Simulation summary

trigonal Ca2SnS3 (P-3m1, trigonal) by DFT (PBEsol) -> computed band gap 1.54 eV
monoclinic AlGa2AsO7 (Cm, monoclinic) by HSE06 hybrid DFT -> computed band gap 5.08 eV
HgGaBr4 (P-1), at 6 GPa by B1WC -> computed band gap 3.32 eV
monoclinic HSbS2 (C2/m, monoclinic) by DD-r2SCANH -> computed band gap 2.20 eV
Ba2ZrPdO6 (Fm-3m) by r2SCAN+rVV10 -> computed band gap 1.42 eV
Mg6Zr2NbPb3 (C2/m) by MS-B86bl -> computed band gap 0.00 eV
tetragonal KAuC2 (P42/mmc, tetragonal), +2.4% biaxial strain in the (001) plane by HISS -> computed band gap 3.43 eV
TlCu3Se2 (C2/m) by HISS -> computed band gap 1.18 eV
tetragonal IrRhPt10 (I4/mmm, tetragonal), +3% biaxial strain in the (001) plane, other dimensions held by DFT (PBEsol) -> computed band gap 0.00 eV
monoclinic BiSbSeTe2 (P2/m, monoclinic), -1.5% uniaxial strain along [010] by HSE12 -> computed band gap 0.67 eV
triclinic InSn (P-1, triclinic) by mBEEF -> computed band gap 0.00 eV [expt.: InSn (phase not stated): band gap 0 eV (a metal, no gap)]
tetragonal AlBAs2 (P-4m2, tetragonal), -1% biaxial strain in the (001) plane by WC -> computed band gap 0.50 eV
ilmenite-type magnesium metastannate by HSEsol -> computed band gap 4.41 eV [expt.: MgSnO3 (phase not stated): optical gap 3.38 eV (film, direct allowed, spray-deposited from 1:1 Mg:Sn solution, annealed at 500 C, Tauc plot)]
vacancy-ordered double perovskite Cs2TeCl6 (Fm-3m) by DD-r2SCANH -> computed band gap 4.77 eV [expt.: optical gap 3.15 eV (powder, 300 K, UV-vis absorption)]
rhombohedral Sn4Se3Te (R-3m, rhombohedral) by HISS -> computed band gap 0.00 eV
BaHfS3 (R-3c) by HSE06 hybrid DFT -> computed band gap 2.00 eV
hexagonal PbSn (P-6m2, hexagonal) by r2SCAN meta-GGA -> computed band gap 0.00 eV
cubic Sr4Te3S (Pm-3m, cubic) by DFT-LDA -> computed band gap 1.77 eV
orthorhombic LaInSb2Te6 (Imm2, orthorhombic) by HISS -> computed band gap 0.00 eV
tetragonal Ge2C (I-4m2, tetragonal) by HSE06 hybrid DFT (remark: doubtful) -> computed band gap 0.39 eV
Sc2Co2RuIr (C2/m) by PBEsol+DMFT -> computed band gap 0.00 eV
open-framework silicon (Si24), +1.6% uniaxial strain along [010] by DFT-LDA -> computed band gap 0.41 eV [expt.: unstrained Si (Cmcm): band gap 1.29 eV (powder, optical absorption edge)]
rhombohedral Sr2BiBr (R-3m, rhombohedral) by HISS -> computed band gap 1.33 eV
orthorhombic BaAu2TiTe4 (I222, orthorhombic) by r2SCAN+SOC -> computed band gap 0.72 eV